{"formula": "TlAc(PO4)2", "sg": "R-3", "xc": "HSE06 hybrid DFT", "computed minimum direct band gap [eV]": 4.67, "computed energy gap including spin-orbit interaction [eV]": 4.52, "computed lowest direct bandgap including spin-orbit interaction [eV]": 4.61}
{"formula": "Ba3MoO6", "sg": "R-3", "xc": "HSE06 hybrid DFT", "computed minimum direct band gap [eV]": 3.78, "computed energy gap including spin-orbit interaction [eV]": 3.75}
{"formula": "Y3BO6", "sg": "Cmc2_1", "xc": "HSE06 hybrid DFT", "computed minimum direct band gap [eV]": 6.13, "computed energy gap including spin-orbit interaction [eV]": 6.09}
{"formula": "Cs2Mg3S4", "sg": "Ibam", "xc": "HSE06 hybrid DFT", "computed minimum direct band gap [eV]": 4.58, "computed energy gap including spin-orbit interaction [eV]": 4.53}
{"formula": "KCr3S3", "sg": "P63/m", "xc": "HSE06 hybrid DFT", "computed minimum direct band gap [eV]": 1.87}
{"formula": "Ba2Cu2Cd2S5", "sg": "C2/m", "experiment": "band gap = 2.21 eV (UV-vis diffuse reflectance)", "xc": "HSE06 hybrid DFT", "computed minimum direct band gap [eV]": 2.19, "computed energy gap including spin-orbit interaction [eV]": 2.18}
{"formula": "Ag2GaBSe4", "sg": "I-4", "xc": "HSE06 hybrid DFT", "computed minimum direct band gap [eV]": 1.94, "computed energy gap including spin-orbit interaction [eV]": 1.92}
{"formula": "NaPaF5", "sg": "C2/c", "xc": "HSE06 hybrid DFT", "computed minimum direct band gap [eV]": 3.51}
{"formula": "Sr3Sc2IrO9", "sg": "P-3m1", "xc": "HSE06 hybrid DFT", "computed minimum direct band gap [eV]": 1.66}
{"formula": "C13H7CdNO5", "sg": "P-1", "xc": "HSE06 hybrid DFT", "computed minimum direct band gap [eV]": 4.00, "computed energy gap including spin-orbit interaction [eV]": 3.97}
{"formula": "CePuO5", "sg": "C2/c", "xc": "HSE06 hybrid DFT", "computed minimum direct band gap [eV]": 2.36}
{"formula": "Li2AmO3", "sg": "Cmmm", "xc": "HSE06 hybrid DFT", "computed minimum direct band gap [eV]": 1.78}
{"formula": "NbOF3", "sg": "P4_2/mnm", "xc": "HSE06 hybrid DFT", "computed minimum direct band gap [eV]": 5.06, "computed energy gap including spin-orbit interaction [eV]": 4.89}
{"formula": "Rb3Ho(PO4)2", "sg": "P-3m1", "xc": "r2SCAN meta-GGA", "remark": "4f levels left out", "computed minimum direct band gap [eV]": 5.71}
{"formula": "CsNaPuF6", "sg": "P-31c", "xc": "HSE06 hybrid DFT", "computed minimum direct band gap [eV]": 3.99}
{"formula": "NaBa4CuO4(CO3)2", "sg": "I-42m", "xc": "HSE06 hybrid DFT", "computed minimum direct band gap [eV]": 3.54, "computed energy gap including spin-orbit interaction [eV]": 2.80}
{"formula": "Cs3La2AcSe6", "sg": "C2/m", "xc": "HSE06 hybrid DFT", "computed minimum direct band gap [eV]": 3.16, "computed energy gap including spin-orbit interaction [eV]": 2.84, "computed lowest direct bandgap including spin-orbit interaction [eV]": 3.07}
{"formula": "Li5Pt2H9", "sg": "I4/mcm", "xc": "HSE06 hybrid DFT", "computed minimum direct band gap [eV]": 1.81, "computed energy gap including spin-orbit interaction [eV]": 0.78, "computed lowest direct bandgap including spin-orbit interaction [eV]": 1.82}
{"formula": "C22H30O4S2Si2", "sg": "P-1", "xc": "r²SCAN+rVV10", "computed minimum direct band gap [eV]": 2.57}
{"formula": "Na2CuAuF8", "sg": "P-1", "xc": "HSE06 hybrid DFT", "computed minimum direct band gap [eV]": 3.48, "computed energy gap including spin-orbit interaction [eV]": 3.13, "computed lowest direct bandgap including spin-orbit interaction [eV]": 3.18}
{"formula": "Na2Tl2MnO6", "sg": "C2/m", "xc": "HSE06 hybrid DFT", "computed minimum direct band gap [eV]": 2.56, "computed energy gap including spin-orbit interaction [eV]": 2.45}
{"formula": "Cs4NpCl7", "sg": "C2/m", "xc": "HSE06 hybrid DFT", "computed minimum direct band gap [eV]": 3.79}
{"formula": "Sr3HgBr8", "sg": "R-3m", "xc": "HSE06 hybrid DFT", "computed minimum direct band gap [eV]": 2.78, "computed energy gap including spin-orbit interaction [eV]": 2.70, "computed lowest direct bandgap including spin-orbit interaction [eV]": 2.70}
{"formula": "KLiNpCl6", "sg": "P-31c", "xc": "HSE06 hybrid DFT", "computed minimum direct band gap [eV]": 3.70}